Q: What does GGA-PBEsol give for Ga2NP [P3m1] (+2.4% biaxial strain in the (10-10) plane) (remark: doubtful)?
A: The resistivity at 300 K is 32.2 μΩ cm.

Q: What does HSE06 hybrid DFT give for Pb3CdSnS5 [R3m] (-0.5% uniaxial strain along [0001])?
A: The lattice constant a is 4.131 Å, the lattice constant c is 50.27 Å, the density is 6.793 g/cm³, the mean distance to the nearest neighbour is 2.889 Å, the shortest distance from Sn to its first shell of neighbours is 2.896 Å and the longest distance from Sn to its first shell of neighbours is 2.907 Å.

Task: estimate the DFT-LDA result for ZrPdSn [P63/mmc].
Answer: energy of formation -0.77 eV per atom

Experimentally, KTlO (C2/m) has a volume of 23.41 Å³/atom (diffraction).
Task: estimate the vdW-DF3-opt1 result for KTlO [R-3m].
Answer: volume 22.5 Å³ per atom

Measurements on CaMoO4 (I41/a) find a formation enthalpy of -1546 kJ/mol, or -2.671 eV/atom (298 K, Kubaschewski's thermochemical tables).
Task: estimate the r2SCAN meta-GGA result for CaMoO4 [P21/c].
Answer: energy of formation -2.57 eV per atom

Q: What does r2SCAN-L give for Sc2MgO4 [R3m]?
A: The theoretical smallest direct gap is 3.455 eV.

Task: estimate the GGA-PBEsol result for CaGa2TiO6 [R3].
Answer: theoretical smallest direct gap 3.297 eV

Q: What does DFT-LDA give for MgCd3S2Te2 [Fmm2]?
A: The hole mass (harmonic mean over directions) is 0.225 m_e.